r²SCAN+rVV10 predicts that monoclinic GeH2F2 in C2/m (remark: doubtful) has a cell volume per atom of 14 Å^3/atom.

r²SCAN predicts that orthorhombic Au5CaSi2 in Immm (+1% [010] uniaxial strain) has a cell volume per atom of 19 Å^3/atom.

r²SCAN+D3(BJ) gives rhombohedral CS14 in R-3m a calculated Eg^dir of 2.763 eV.

PET-MAD-S 1.6 (machine-learned potential) predicts that rock-salt ZnO in Fm-3m has a cell volume per atom of 10 Å^3/atom. Measurements on ZnO (P63mc) find a volume of 11.90 Å³/atom (293 K, diffraction).

DFT-LDA predicts that Y6LuGaO in F-43m has a mean density of states in a window of roughly ±0.2 eV centred on EF of 0.961 states/eV per atom.

r²SCAN gives orthorhombic Zn3Mg2S2Se3 in Imm2 ((010) in-plane biaxial strain of +2%) a me* of 0.19 m0.

r²SCAN+SOC gives tetragonal Y5CSe4 in I4/m a calculated bandgap of 0.0 eV.

r²SCAN predicts that cubic CoVGe in P-43m has a cell volume per atom of 14 Å^3/atom.

vdW-DF-C09 gives trigonal HfMgN2 in P3m1 a formation enthalpy of -1.8 eV atom⁻¹.

r²SCAN gives orthorhombic Ni3Pd in Imm2 (ISPIN = 1) a mean density of states in a window of roughly ±0.4 eV centred on EF of 2.365 states/eV per atom.

GGA-PBEsol predicts that rhombohedral Pb7SSe5Te in R3m (+1.5% [0001] uniaxial strain) has a cell volume per atom of 29 Å^3/atom.

HSE predicts that tetragonal InRu2Y3 in P4/mmm has a stiffness matrix element C33 of 127.8 GPa, a stiffness matrix element C44 of 47.48 GPa, a polycrystalline Poisson's ratio ν (Hill average) of 0.272, a longitudinal sound velocity vl (polycrystalline) of 4.606 km s⁻¹, a polycrystalline transverse sound velocity of 2.577 km s⁻¹ and a Debye temperature derived from elastic moduli of 305.6 K.

GGA-PBEsol predicts that tetragonal Ga2Ti2Fe in P4/mbm has a calculated bandgap of 0.0 eV.

GGA-PBEsol predicts that DyAgCu4 in F-43m (+2% biaxial strain in the (111) plane) has a unit cell dimension a of 7.081 angstrom, a ρ of 9.821 g/cm^3, a mean nearest-neighbour (NN) spacing of 2.597 angstrom, a minimum first-shell distance around Ag of 2.858 angstrom, a largest Ag–ligand distance in the first coordination shell of 3.086 angstrom and an out-of-plane strain normal to (111) of -1.859 %. Experimentally, unstrained DyAgCu4 (AuBe5 type, F-43m) has a = 7.112 Å (powder, X-ray diffraction).

r²SCAN gives monoclinic HfRb2Cl4Br2 in C2/m (remark: doubtful) an orientationally averaged effective hole mass (harmonic average) of 1.438 m0.

evGW@r²SCAN gives rhombohedral Rh3CoSb4S4 in R3 a calculated bandgap of 1.6 eV.